Q: What does MS1 give for LaW2SiGeC in #99?
A: The atomic volume is 16.5 Å3/atom.

Task: estimate the HSE06 hybrid DFT result for Ir6SiGe in #121.
Answer: polycrystalline longitudinal sound velocity 5.254 km s⁻¹, shear sound speed (polycrystalline) 2.730 km s⁻¹ and θD^el 379.2 K

Q: What does DFT (PBEsol) give for marcasite FeTe2 in #58 (pressurized to 1.5 GPa)?
A: The bulk modulus B is 118 GPa.

Task: estimate the evGW0@r2SCAN result for K2HgTe2 in #139.
Answer: strong-absorption onset (α = 10 μm⁻¹) 4.671 eV, R(589 nm) 10.72 %, n at 589 nm 1.973, absorption index k at 589 nm 0.000, n at 193 nm 1.388 and absorption index k at 193 nm 1.421

Task: estimate the HISS result for Mg2HgZnSeTe3 in #8.
Answer: atomic volume 30.8 Å3/atom

As measured, unstrained AgInO2 (3-layer polytype, R-3m) has a highest zone-centre phonon of 614 cm⁻¹ (powder, Raman).
Task: estimate the HSEsol result for delafossite AgInO2 in #166 (under uniaxial strain of -2.4% in the [1-100] direction) (remark: without LO-TO splitting).
Answer: highest Γ-point phonon frequency 642 cm^-1

Task: estimate the r2SCAN meta-GGA result for BaAg2Sn in #166.
Answer: formation enthalpy -0.36 eV atom⁻¹

Task: estimate the WC result for LaTiAlGe2 in #119 (remark: doubtful: the average over energy may be far from the value at the Fermi level itself, and can even change the other way).
Answer: electronic DOS in a window of about ±0.2 eV centered on the Fermi energy 0.737 states/eV per atom

Task: estimate the PET-MAD-S 1.6 (machine-learned potential) result for RbKSb2F8 in #5.
Answer: atomic volume 18.5 Å3/atom

Experimentally, ZnSiAs2 (chalcopyrite, I-42d) at ambient pressure has a density of 4.7 g/cm³.
Task: estimate the r2SCAN meta-GGA result for ZnSiAs2 in #160 (pressurized to 4.5 GPa).
Answer: a-axis length 3.884 Å, unit-cell edge length c 18.91 Å, D_calc 4.907 g/cc, mean nearest-neighbour (NN) spacing 2.319 Å, shortest Zn–neighbor distance in the first coordination shell 2.328 Å and maximum first-shell Zn–neighbour separation r_max 2.460 Å

Q: What does HSE06 hybrid DFT give for MgCuZn2Se4 in #121 (constrained to the MgAgZn2Se4 lattice)?
A: The calculated band gap is 0.00 eV.

Q: What does r2SCAN meta-GGA give for Cr2Ta2C3 in #12 (+1% isotropic strain within the (010) plane)?
A: The atomic volume is 11.0 Å3/atom.

Q: What does HSE06 hybrid DFT give for TaTiRh4Al6 in #139?
A: The calculated band gap is 0.00 eV.

Q: What does DFT (PBEsol) give for Ag2ZnSiSTe3 in #8?
A: The bulk modulus B is 53 GPa.

Q: What does r2SCAN meta-GGA give for MgAg2SiSe4 in #121 (remark: without LO-TO splitting)?
A: The highest Γ-point phonon frequency is 411 cm^-1.

When unstrained BiNbO4 (P-1) is measured, the volume is 13.55 Å³/atom (diffraction).
Task: estimate the r2SCAN meta-GGA result for BiNbO4 in C2/c (-1% biaxial strain in the (001) plane).
Answer: atomic volume 13.0 Å3/atom

Q: What does r2SCAN-L give for Co2ZrGe2 in #139 (+0.8% isotropic strain within the (110) plane)?
A: The electronic DOS in a window of about ±0.2 eV centered on the Fermi energy is 0.608 states/eV per atom.

Task: estimate the DFT-LDA result for BaSrGe in #216.
Answer: atomic volume 37.6 Å3/atom

Task: estimate the r2SCAN+D3(BJ) result for Be4SeS3 in #107.
Answer: direction-averaged hole mass mh (harmonic mean) 2.224 m_e, highest phonon frequency at q = 0 for the cell used in the calculation 692.6 cm^-1 and energy of mixing ΔE_mix (reference states: BeSe and BeS, both in space group P4/nmm) 3.396 meV per atom

Task: estimate the DFT-LDA result for CdZnO2 in P-4m2.
Answer: formation enthalpy -1.34 eV atom⁻¹

Measurements on unstrained WSe2 (P63/mmc) find a smallest direct gap of 1.62 eV (spectroscopic ellipsometry).
Task: estimate the RS-DDH result for 3R-WSe2 in #160 (+1% isotropic strain within the (0001) plane).
Answer: calculated direct band gap 1.866 eV

Task: estimate the HSE06 hybrid DFT result for KHI2 in I4/mcm.
Answer: calculated band gap 4.69 eV

Q: What does M06-2X give for TlAlPAs in P3m1?
A: The calculated direct band gap is 2.615 eV.

Q: What does HSE06 hybrid DFT give for ScAu2Si2 in #139?
A: The lowest zone-center optical phonon frequency (negative if imaginary) is 33.30 cm^-1.